Within PBEsol, RbK(BF4)F [P3m1] is found to have an average volume per atom of 16.0 A^3/atom.
CsZnGaSe3 [Amm2] was studied in r²SCAN, where its average volume per atom equals 28.6 A^3/atom.
Ca2MgCd [P4/mmm] was studied in r²SCAN, where its average volume per atom equals 29.4 A^3/atom.
KRh2P2 [I4/mmm] was studied in r²SCAN, where its electron-phonon resistivity at 300 K equals 19.9 μΩ-cm.
Within r²SCAN, MoTc2PH2 [P-6m2] is found to have a calculated density of 8.94 g/cm^3, an energy relative to the most stable decomposition products of 22 meV/atom, an atomization energy per atom of 4.63 eV/atom and a Fermi-level density of states of 0.39 per eV per atom.
Within r²SCAN, SrZn [Pnma] is found to have an average volume per atom of 31.4 A^3/atom.
Measurements on WO3 (phase not stated) find a band gap of 2.7 eV (indirect, approximate). Within r²SCAN, tungsten trioxide [R3] is found to have a calculated E_g of 3.47 eV.
Ti(SCN)2Cl2 [P-1] was studied in r²SCAN+rVV10, where its lowest optical phonon frequency at Γ equals 54 cm⁻¹, its highest optical phonon frequency for q → 0 including the nonanalytic term equals 2148 cm⁻¹, its total bandwidth of hyperbolic dispersion equals 346 cm⁻¹ and its frequency of the softest polar mode equals 86 cm⁻¹.
Within PBEsol, fully quasi-harmonic, ZrTi2 [P6/mmm] is found to have a fully quasi-harmonic average linear thermal expansivity at 300 K using the PBEsol functional of 6.9 10⁻⁶/K.
LaPd2Si2 [I4/mmm] was studied in r²SCAN+rVV10, where its average volume per atom equals 18.1 A^3/atom.
NaSbTe2 [R-3m] was studied in optB86b-vdW, where its formation enthalpy equals -0.46 eV/atom.
Within r²SCAN, Tl4V2O7 [P-3m1] is found to have an electron DOS mass of 3.74 m_0, a lightest principal electron mass of 1.32 m_0, a largest principal value of the conduction-band effective mass tensor of 8.89 m_0, an energy of the next band above the CBM at the same k-point, relative to the CBM of 0.00 eV, a m*_DOS,h of 0.71 m_0 and a m_h* along the lightest direction of 0.56 m_0.
Within Boltzmann equation in r²SCAN, Sr3Co(CN)3 [P6_3/m] is found to have an average lattice thermal conductivity at 300 K from the Boltzmann transport equation with r2SCAN of 2.25 W/m-K.
Within rev-vdW-DF2, vacancy-ordered double perovskite rubidium hexachlorotellurate is found to have a net magnetic moment μ of 0.00 μ_B/atom.
When LiAlCl4 (P21/c) is measured, the volume is 24.63 Å³/atom (diffraction). LiAlCl4 [I-4] was studied in r²SCAN+rVV10, where its average volume per atom equals 24.9 A^3/atom.
Within r²SCAN+rVV10, lithium tetrafluoroaluminate [Cmmm] is found to have a formation enthalpy of -3.66 eV/atom.